Simulation summary

| crystal | space group | system | functional | remark | result | lab value |
|---|---|---|---|---|---|---|
| hexagonal CsH(10-10) surface | P63/mmc | 7.4 Å film | hybrid DFT (HSE06) | - | ionization potential (IP) 2.82 eV | - |
| trigonal CsSrBiBr6(11-20) surface | P312 | 15.3 Å film | hybrid DFT (HSE06) | - | ionization potential (IP) 7.35 eV | - |
| cubic Sr2HfAlO6 | Fm-3m | Zr at the Sr position, 1 in 8 | MS-B86bl | - | average DOS within approximately ±0.4 eV of the Fermi level 0.412 states/eV per atom | - |
| monoclinic LaPO4 | P21/c | N at the O position (site 2 of 4), 1 in 16 | HISS | - | calculated gap between the highest occupied and lowest unoccupied levels 3.826 eV; net spin magnetic moment per cell 1 μB; largest local magnetic moment (spin contribution) 0.576 μB | - |
| orthorhombic Ti3Mo2Pt(010) surface | Cmmm | 19.9 Å film | DFT (r2SCAN) | - | E_surf 2.27 J m-2 | - |
| monoclinic Pd5AuAl6 | P2/m | neutral vacant Al site (next to 6 Al, 2 Au and 6 Pd), 24-atom cell, from the pure elements | hybrid DFT (HSE06) | doubtful: it includes the strain energy of another functional's geometry | E_f 1.53 eV | - |
| trigonal NaGaSi | P-3m1 | Ca at the Na position, 1 in 18 | AM05 | doubtful: it includes the strain energy of another functional's geometry | substitutional energy -1.03 eV | - |
| monoclinic Mn3FeB4 | Pc | - | DFT (r2SCAN) | - | average DOS within approximately ±0.4 eV of the Fermi level 0.340 states/eV per atom; electron spin polarization in an energy window around E_F -22.00 %; largest local magnetic moment (spin contribution) 2.342 μB | - |
| monoclinic Pb2HgS3 | C2/m | - | HISS+SOC | - | calculated band gap 1.30 eV | - |
| orthorhombic SiO2 | Cmc21 | H at the O position (site 2 of 5), 1 in 16 | TM | doubtful: it includes the strain energy of another functional's geometry | substitutional energy 6.65 eV | - |
| monoclinic FeAs4 | C2/m | - | SevenNet-l3i5 (machine-learned potential) | - | bulk modulus 124 GPa | - |
| tetragonal SrCrNiP2 | I-4m2 | - | MACE-MPA-0 (machine-learned potential) | - | min. optical phonon freq. at Γ (imag. as negative) 100.2 cm⁻¹ | - |
| rhombohedral B5PAs3Sb(11-20) surface | R3m | 6.8 Å film | hybrid DFT (HSE06) | - | E_vac − E_CBM 4.50 eV | - |
| orthorhombic NbPtSi | Pnma | Cu at the Pt position, 1 in 8 | DFT (r2SCAN) | - | lattice constant a 6.440 Å; cell length b 3.800 Å; c-axis lattice parameter 7.385 Å; mean dopant–neighbour distance over the 4 closest atoms 2.401 Å; relative change in volume per atom -0.852 % | - |
| tetragonal BaZnSe2 | P42/m | Sb at the Zn position, 1 in 8 | HLE16 | - | net spin magnetic moment per cell 0.981 μB; largest local magnetic moment (spin contribution) 0.259 μB | - |
| In3AlAsSb3 | Amm2 | Zn substituting for Al, 1 in 4 | hybrid DFT (HSE06) | - | substitutional energy 0.86 eV | - |
| trigonal Zr3Ta2AlC2 | P3m1 | Cd at the Al position, 1 in 4 | r²SCAN+SOC | - | average DOS within approximately ±0.4 eV of the Fermi level 0.602 states/eV per atom | - |
| tetragonal Hf5Mn4Ga(110) surface | P4/mmm | 4.5 Å film | hybrid DFT (HSE06) | - | work function φ 4.29 eV | - |
| cubic AgCu4Sn | F-43m | Pb at the Sn position, 1 in 4 | WC | doubtful: it includes the strain energy of another functional's geometry | substitutional energy 0.77 eV | - |
| SnGe3 | R-3 | (11-20) surface, 10.3 Å film | hybrid DFT (HSE06) | - | calculated band gap 0.00 eV | - |
| HfZr2Zn3 | P4/mmm | (110) surface, 4.6 Å film | AM05 | doubtful: the cell's symmetry or starting geometry may have kept it from a lower structure | work function φ 3.49 eV | - |
| arsenopyrite-type FeAsSe(001) surface | - | 10.8 Å film | hybrid DFT (HSE06) | - | calculated band gap 1.17 eV | bulk FeAsSe (P21/c): band gap = 0.6 eV (Arrhenius slope of resistivity) |
| Zr2VN3 | Immm | - | DFT (PBEsol) | - | lattice constant a 3.128 Å; cell length b 4.465 Å; c-axis lattice parameter 9.337 Å; density ρ 7.014 g/cm3; average nearest-neighbor distance 2.175 Å; min. internuclear distance 2.159 Å | - |
| monoclinic Ge6Si5C3 | Cm | - | HISS | - | average DOS within approximately ±0.4 eV of the Fermi level 0.010 states/eV per atom | - |